DFT results

According to r2SCAN+U, tetragonal SrLaNiO₄ (#107) has a mean atomic volume of 13.0 A^3/atom.
At the r2SCAN+rVV10 level, monoclinic Rb₂In₂Sb₂O (#12) shows a mean atomic volume of 30.6 A^3/atom.
At the r2SCAN level, cubic Mg₂Ni₆B (#225) shows a mean atomic volume of 11.2 A^3/atom.
At the r2SCAN+rVV10 level, PdBiSb (Pmn21) shows a mean atomic volume of 25.0 A^3/atom.
According to r2SCAN, orthorhombic YCrSb₃ (#57) has a mean atomic volume of 24.4 A^3/atom.
According to r2SCAN, tetragonal TiMoSn (#139) has a mean atomic volume of 19.1 A^3/atom.
At the r2SCAN level, YbTe3O8 (P-1) shows a mean atomic volume of 13.4 A^3/atom.
At the r2SCAN level, tetragonal CaRuSb₂ (#129) shows a mean atomic volume of 24.4 A^3/atom.
According to r2SCAN+rVV10, rhombohedral PbGe₂I₆ (#166) has a mean atomic volume of 37.6 A^3/atom.
According to r2SCAN, rhombohedral ScHfZr₂ (#160) has a mean atomic volume of 23.5 A^3/atom.
At the r2SCAN+rVV10 level, monoclinic BaLa₄Se₅ (#12) shows a mean atomic volume of 29.3 A^3/atom.
According to r2SCAN, orthorhombic ordered Sr₁.₅Ca₁.₅Au₂ (#38) has a mean atomic volume of 29.7 A^3/atom.
According to r2SCAN+rVV10, triclinic C₁₄H₁₄CdCl₂N₂O (#2) has a mean atomic volume of 10.8 A^3/atom. As measured, it has a volume of 11.64 Å³/atom (293 K, diffraction).
According to r2SCAN, trigonal TlY(SO₄)₂ (#164) has a mean atomic volume of 17.1 A^3/atom.
According to r2SCAN, La8Co2Ni (Cm) has a mean atomic volume of 29.9 A^3/atom.
According to r2SCAN, orthorhombic Nb₁₂In₃Sb (#47) has a mean atomic volume of 18.6 A^3/atom.